Simulation summary

NbWTi2O8 in Imm2 by PBE → a-axis lattice constant 6.725 Å, lattice parameter b 6.786 Å, length of lattice vector c 5.934 Å, mass per unit volume 6.138 g/cm^3, avg. NN distance r<sub>NN</sub> 1.991 Å, shortest Ti nearest-neighbour distance 1.984 Å
PtNi<sub>3</sub>GeSi<sub>3</sub> in No. 6 by PBEsol → a-axis lattice constant 5.246 Å, lattice parameter b 3.445 Å, length of lattice vector c 5.737 Å, mass per unit volume 8.458 g/cm^3, avg. NN distance r<sub>NN</sub> 2.317 Å, angle between the a and c axes of the conventional cell 90.37 degrees
ScInGa2O6 in P3m1, at 4 GPa by PBEsol → a-axis lattice constant 3.294 Å, length of lattice vector c 12.05 Å, mass per unit volume 5.796 g/cm^3, avg. NN distance r<sub>NN</sub> 2.000 Å, shortest In nearest-neighbour distance 2.175 Å, maximum distance from In to its first-shell neighbors 2.184 Å
A15 V<sub>3</sub>Ge by PBE → a-axis lattice constant 4.764 Å, mass per unit volume 6.923 g/cm^3, avg. NN distance r<sub>NN</sub> 2.453 Å, shortest Ge nearest-neighbour distance 2.663 Å, maximum distance from Ge to its first-shell neighbors 2.663 Å; vs lab value: a = 4.775 Å (diffraction)
Hf<sub>2</sub>TiC<sub>3</sub> in No. 164, +0.75% biaxial strain in the (0001) plane by PBE → a-axis lattice constant 3.250 Å, length of lattice vector c 7.832 Å, mass per unit volume 10.22 g/cm^3, avg. NN distance r<sub>NN</sub> 2.274 Å, shortest Ti nearest-neighbour distance 2.239 Å, maximum distance from Ti to its first-shell neighbors 2.239 Å
Pb<sub>3</sub>F<sub>5</sub>Cl in No. 36, at 4.5 GPa by PBEsol → a-axis lattice constant 4.151 Å, lattice parameter b 7.196 Å, length of lattice vector c 20.16 Å, mass per unit volume 8.297 g/cm^3, avg. NN distance r<sub>NN</sub> 2.460 Å, average distance from the Cl site to its 19 nearest neighbors 3.527 Å
NaCuHfSe<sub>3</sub> in No. 62, +1.2% uniaxial strain along [001] by PBEsol → a-axis lattice constant 13.40 Å, lattice parameter b 3.787 Å, length of lattice vector c 10.27 Å, mass per unit volume 6.396 g/cm^3, avg. NN distance r<sub>NN</sub> 2.594 Å, shortest Se nearest-neighbour distance 2.422 Å; vs lab value: NaCuHfSe3 (Pnma): a = 13.46, b = 3.828, c = 10.247 Å (diffraction, on the paper's own axes)
MnP-type NiSi in Pnma, +0.8% biaxial strain in the (001) plane by PBE → a-axis lattice constant 5.231 Å, lattice parameter b 3.377 Å, length of lattice vector c 5.576 Å, mass per unit volume 5.851 g/cm^3, avg. NN distance r<sub>NN</sub> 2.294 Å, shortest Ni nearest-neighbour distance 2.294 Å; vs lab value: NiSi (orthorhombic Pnma): a = 5.178, b = 3.331 Å (Pnma setting, powder XRD, on the paper's own axes); unstrained NiSi (B31 (MnP type), Pnma): density 5.86 g/cm³